Within PET-OMat-S (machine-learned potential), NaHg (space group Cmcm) is found to have a volume of 26.6 Å³ per atom. Experimentally, it has a volume of 25.26 Å³/atom (diffraction).
A neutral Nb vacancy defect (site 3 of 3) in TaNb$_{3}$VN$_{5}$ (space group P3m1) (40-atom cell) was studied in DFT-r2SCAN, where its density of states within about 0.4 eV of the Fermi level equals 0.224 states/eV per atom.